{"formula": "hexagonal molybdenum phosphide", "sg": "P-6m2", "xc": "PBE+D2", "volume per atom [Å^3/atom]": 14.4, "experiment": "volume 14.35 Å³/atom (diffraction)"}
{"formula": "trigonal Zn7MgS6Se2", "sg": "P3m1", "case": "biaxially strained by -1.5% in the (0001) plane", "xc": "r2SCAN meta-GGA", "volume per atom [Å^3/atom]": 20.3}
{"formula": "hexagonal InPtY", "sg": "P-62m", "xc": "WC", "volume per atom [Å^3/atom]": 21.3}
{"formula": "cubic barium titanium oxide", "sg": "Pm-3m", "case": "+1% axial strain in the [111] direction", "xc": "DFT (PBEsol)", "volume per atom [Å^3/atom]": 12.7, "experiment": "unstrained BaTiO3 (Pm-3m): volume 12.87 Å³/atom (diffraction)"}
{"formula": "cubic AgLi3", "sg": "Fm-3m", "case": "biaxially strained by +0.8% in the (001) plane", "xc": "r2SCAN meta-GGA", "volume per atom [Å^3/atom]": 16.9}
{"formula": "PbCd4Se5", "sg": "C2/m", "xc": "SevenNet-l3i5 (machine-learned potential)", "volume per atom [Å^3/atom]": 24.9}
{"formula": "hexagonal NbTaN2", "sg": "P-6m2", "xc": "PET-OMAD-S (machine-learned potential)", "volume per atom [Å^3/atom]": 10.4}
{"formula": "rhombohedral scandium aluminate", "sg": "R3", "case": "biaxially strained by -1% in the (0001) plane", "xc": "PET-MAD-S 1.6+D3(BJ) (machine-learned potential)", "volume per atom [Å^3/atom]": 9.8, "experiment": "unstrained ScAlO3 (Pnma): volume 9.30 Å³/atom (283 K, diffraction)"}